First-principles data

According to r2SCAN, the point defect Sb_{Pb} (next to 1 Se and 5 Te) in Pb5SeTe4 (I4/mmm) (20% Sb doping) has a lattice constant a of 4.560 Å, a c of 31.93 Å, a mean dopant–neighbour distance over the 6 closest atoms of 3.167 Å and a volumetric strain based on volume per atom of -2.007 %.
According to PBE, the (110) surface of Co (Fm-3m) (thickness t = 6.2 Å) has a work function φ of 4.49 eV. When Co (fcc, Fm-3m) is measured, the work function is 5 eV.
At the rev-vdW-DF2 level, a neutral Si vacancy in Ge3Si (R-3m) (32-atom cell, Ge-rich) (remark: doubtful: it includes the strain energy of another functional's geometry) shows an energy of formation of 1.83 eV.
At the MACE-MPA-0 (machine-learned potential) level, the point defect Bi_{Sn} (site 2 of 2) in Ge5Si3Sn2 (Cm) (on 1 of 6 sublattice sites) shows a substitution energy of 0.57 eV.
At the HSE06@PBE level, the gallium aluminum nitride GaAl3N4 (Cm) shows a calculated minimum direct band gap of 4.842 eV. In experiments on Al0.75Ga0.25N (alloy, wurtzite, P63mc), the band gap is 5.25 eV (film, 300 K, deep-UV photoluminescence).
At the LAK level, the (110) surface of c-BP (thickness t = 6.4 Å) shows an EA of 5.00 eV.
At the PBE level, the (100) surface of Cd2SSe (Pmn2_1) (thickness t = 8.6 Å) shows a surface energy σ of 0.29 J/m².
At the r2SCAN level, the (100) surface of AlB2N2P (Imm2) (thickness t = 5.1 Å) shows an ionization potential of 5.39 eV.
At the r2SCAN level, tetragonal SrTiO3 (I4/mcm) shows a ΔHf of -3.48 eV/atom. Measurements on SrTiO3 (Pm-3m) find a formation enthalpy of -1671 kJ/mol, or -3.463 eV/atom (298 K, Kubaschewski's thermochemical tables).
According to HSE06@PBE, a nanosheet of BiSbTe3 has an ionization potential of 5.29 eV.
According to PW91, the point defect In_{Ge} (site 2 of 2) in 4H-Ge (12.5% In doping) (remark: doubtful) has a M_tot per cell of 0.133 Bohr magnetons and a maximum local spin moment of 0.045 Bohr magnetons.
At the LDA level, the point defect Cr_{Mo} (next to 3 S and 3 Se) in Mo2S3Se (P3m1) (12.5% Cr doping) (remark: doubtful) shows a calculated maximum bandgap in the neighbourhood of the Fermi energy of 0.659 eV and a calculated HOMO-LUMO energy gap ΔEHL of 0.659 eV. In the lab, Mo2S3Se (alloy, P63/mmc) shows an optical gap of 1.79 eV (1 layer, photoluminescence).
At the r2SCAN level, the (111) surface of L12 MnPt3 (Pm-3m) (20.1 Å film) (remark: doubtful: it includes the strain energy of another functional's geometry) shows a surface energy σ of 1.79 J/m².
At the PBE level, the (11-20) surface of BeSnAs2 (R3m) (8.0 Å film) shows an average nearest-neighbor distance of 2.355 Å, a slab thickness d between the centres of the outermost atoms of 6.667 Å and a smallest interatomic separation of 2.215 Å.
According to PBEsol, the (10-10) surface of SnGe (P63mc) (7.5 Å film, hydrogen-capped) has an ionization potential of 4.50 eV.
According to r2SCAN, the neutral point defect Mo_{Ti} in hafnium titanium molybdenum silicide HfTiMo2Si4 (C2/m) (vs. pure elements, 32 atoms/cell) has an energy of formation of 0.98 eV.
According to rev-vdW-DF2, a nanosheet of alpha-OPb (P4/nmm) (1L) has an ionization potential of 4.83 eV.
According to r2SCAN, the indium gallium aluminum phosphide InGa2AlP4 (Pm) has a maximum zone-centre vibrational frequency of the computational cell of 432.7 cm⁻¹ and an alloy formation enthalpy from the Amm2 parent compounds Ga3AlP4 and In3AlP4 of 19.61 meV/atom.
At the LDA level, the neutral point defect V_{Na} in β-BH4Na (P4_2/nmc) (supercell size: 24 atoms) shows a M_tot per cell of 1 Bohr magnetons and a maximum local spin moment of 0.206 Bohr magnetons.
At the PET-OMAD-S (machine-learned potential) level, K2AlInTe4 (I-42m) shows a bulk elastic modulus of 19 GPa.
At the PBEsol level, the point defect Mo_{Nb} in lithium tantalum niobium oxide Li2TaNbO6 (R3) (on 1 of 4 sublattice sites) (remark: doubtful) shows a maximum local spin moment of 0.411 Bohr magnetons.
According to PBEsol, GeSiTi2 (C2/m) has an average volume per atom of 14.9 Å3/atom.
According to AM05, the zirconium titanium tantalum nitride ZrTi2Ta2N5 (Immm) has an average volume per atom of 10.3 Å3/atom.
At the HSE03 level, GaAl2N3 (P3m1) shows a calculated maximum bandgap in the neighbourhood of the Fermi energy of 4.029 eV and a calculated HOMO-LUMO energy gap ΔEHL of 4.029 eV. When GaAl2N3 (alloy, P63mc) is measured, the band gap is 4.87 eV (film, optical transmittance and reflectance).